Computed values

rigid-ion Morse (force field) predicts that NiO<sub>3</sub>Zr (R-3) (+0.5% biaxial strain in the (10-10) plane) (remark: without LO-TO splitting) has a top optical phonon of 783 cm⁻¹. DFT-PBEsol gives Ag<sub>2</sub>GeMgSe<sub>4</sub> (I-4) (-0.8% uniaxial strain along [100]) (remark: without LO-TO splitting) a top optical phonon of 275 cm⁻¹. MACE-MPA-0 (machine-learned potential) predicts that NbZn<sub>2</sub>Zr<sub>3</sub> (P4/mmm) (remark: without LO-TO splitting) has a top optical phonon of 173 cm⁻¹. DFT-HSE06 predicts that Mo<sub>2</sub>V<sub>5</sub> (I4/mmm) (remark: without LO-TO splitting) has a top optical phonon of 308 cm⁻¹. DFT-PBEsol gives IrMg<sub>4</sub>PtSi<sub>2</sub> (P-6m2) (remark: without LO-TO splitting) a top optical phonon of 359 cm⁻¹. PET-MAD-S 1.6 (machine-learned potential) gives cubic CTi (-1% uniaxial strain along [111]) (remark: without LO-TO splitting) a top optical phonon of 478 cm⁻¹. DFT-HSE06 gives Hg<sub>3</sub>La<sub>2</sub>Sr (P4/mmm) (remark: without LO-TO splitting) a top optical phonon of 103 cm⁻¹. PET-MAD-S 1.6 (machine-learned potential) predicts that Y2Au2In (Cmmm) (remark: without LO-TO splitting) has a top optical phonon of 164 cm⁻¹. PET-MAD-S 1.6 (machine-learned potential) predicts that BaS<sub>2</sub>Sn (Pm) (remark: without LO-TO splitting) has a top optical phonon of 286 cm⁻¹. PET-MAD-S 1.6 (machine-learned potential) gives Al<sub>2</sub>LiLu<sub>3</sub> (P4/mmm) (remark: without LO-TO splitting) a top optical phonon of 333 cm⁻¹. When unstrained CuO (monoclinic (tenorite), C2/c) is measured, the highest zone-centre phonon is 625 cm⁻¹ (powder, 300 K, Raman spectroscopy). DFT (LDA) predicts that CuO (F-43m) (+1.2% uniaxial strain along [110]) (remark: without LO-TO splitting) has a top optical phonon of 384 cm⁻¹. HSEsol predicts that CrIr<sub>3</sub> (Pm-3m) (remark: without LO-TO splitting) has a top optical phonon of 221 cm⁻¹.